Computed values

CdSe [R-3m, no. 166] | PBEsol+D3 | volume 25 Å³ per atom [experiment: CdSe (P63mc): volume = 28.05 Å³/atom (diffraction)]
MoFe2B4 [Immm, no. 71], +1% biaxial strain in the (001) plane | MACE-MPA-0 (machine-learned potential) | volume 8 Å³ per atom [experiment: unstrained MoFe2B4 (Immm): volume = 8.47 Å³/atom (diffraction)]
CdI2-type SiS2 [P-3m1] | r²SCAN+D3(BJ) | volume 18 Å³ per atom [experiment: SiS2 (I-42d): volume = 21.34 Å³/atom (diffraction)]
TiPtNiGa [F-43m, no. 216] | DFT (PBEsol) | volume 14 Å³ per atom
S [Pm-3m], at 1.5 GPa | r²SCAN-L | volume 17 Å³ per atom [experiment: S (Fddd) at ambient pressure: volume = 25.52 Å³/atom (diffraction)]
Mg6Zn3HgS2Te8 [Cm, no. 8] | HSE06 hybrid DFT | volume 30 Å³ per atom
Ti2ZnGa [P4/mmm] | r2SCAN meta-GGA | volume 15 Å³ per atom
LaAgTiO4 [P4/nmm, no. 129], at 9 GPa | DFT (PBEsol) | volume 12 Å³ per atom [experiment: LaAgTiO4 (P4/nmm) at ambient pressure: volume = 13.31 Å³/atom (diffraction)]
AlGaPbBr6 [R3, no. 146], -0.5% uniaxial strain along [11-20] | r²SCAN+D3(BJ) | volume 33 Å³ per atom
Sc3Ir2Hg3 [P-62m, no. 189] | MS-B86bl | volume 19 Å³ per atom
AgCu2Ga5 [Cm, no. 8] | PET-OMat-S (machine-learned potential) | volume 16 Å³ per atom
SnSi2 [Fm-3m, no. 225] | PET-OMat-S (machine-learned potential) | volume 24 Å³ per atom
LaIrCoO6 [P312, no. 149], at 8 GPa | MACE-MPA-0 (machine-learned potential) | volume 12 Å³ per atom
SnGe4S2Te3 [I4mm, no. 107] | PET-OMAD-S (machine-learned potential) | volume 25 Å³ per atom
Ba2ScC4 [I4/mmm] | DFT (PBEsol) | volume 19 Å³ per atom
CsRb3P2Br10 [Pmm2], at 1.5 GPa | HSE06 hybrid DFT | volume 34 Å³ per atom